How well do first-principles methods describe C4H14Cl2N2O (C2/c)?

Volume
- calculated, r2SCAN+rVV10: 8.63 Å³/atom
- expt.: 8.99 Å³/atom (296 K, diffraction)